Calculated properties

## Rb2MgP2S6 [Pnnm]
DD-r2SCANH with spin-orbit coupling results
computed band gap: 4.75 eV

## delafossite AgGaO2 [R-3m]
HSE results
computed band gap: 2.02 eV
expt.: optical gap = 2.4 eV (powder, optical onset)

## Y2HfO5 [Cmcm]
HSE results
computed band gap: 5.79 eV

## Rb3Cr7O12 [C2/m]
HSE results
computed band gap: 3.62 eV

## Ca2Y2Te5 [P-3m1]
G0W0 with spin-orbit coupling results
computed band gap: 2.15 eV

## ordered W0.5Mo0.5O3 [P21]
r2SCAN+U results
computed band gap: 2.19 eV

## WAs2Te2 [P3m1]
HSE results
computed band gap: 1.01 eV

## MgCr2O7 [R-3m]
DD-r2SCANH results
computed band gap: 5.54 eV

## NaSrCaSiO4F [P21/c]
HSE results
computed band gap: 5.98 eV

## SnSiI8 [P213]
HSE results
computed band gap: 2.87 eV

## Mg2Ga2Se3S2 [P-3m1], start: r²SCAN
GW (G₀W₀@r2SCAN) results
computed band gap: 2.40 eV

## Bi2GeS4 [R-3m]
r2SCAN+D4 results
computed band gap: 1.00 eV

## Bi2O3 [Cmcm], no spin
r²SCAN results
computed band gap: 2.58 eV
expt.: Bi2O3 (phase not stated): band gap = 2.8 eV (n-type electrode)

## NaMgF3 [Pm-3m]
HSE results
computed band gap: 8.35 eV

## Rb3AuSe2 [R-3c]
HSE results
computed band gap: 2.98 eV

## Cu14MgHg6In13BS35 [P1]
r2SCANh results
computed band gap: 0.83 eV